Calculated properties

Formula	Symmetry	Case	Functional	Remark	Atomic volume [Å3/atom]	expt.
Sr$_{2}$NaAuO$_{4}$	P4/mmm, tetragonal	-	DFT-LDA	-	14	-
FeAu4PdSb	P4/mmm	-	DFT (PBEsol)	not the ground state	18	-
silver orthothiophosphate	Pmn2$_{1}$, orthorhombic	-3.6% uniaxial strain along [010]	r2SCAN meta-GGA	-	21	unstrained Ag3PS4 (Pmn21): volume = 21.32 Å³/atom (diffraction)
Li$_{4}$Sr$_{4}$As$_{3}$P	Pm, monoclinic	at 3 GPa	r2SCAN meta-GGA	-	21	-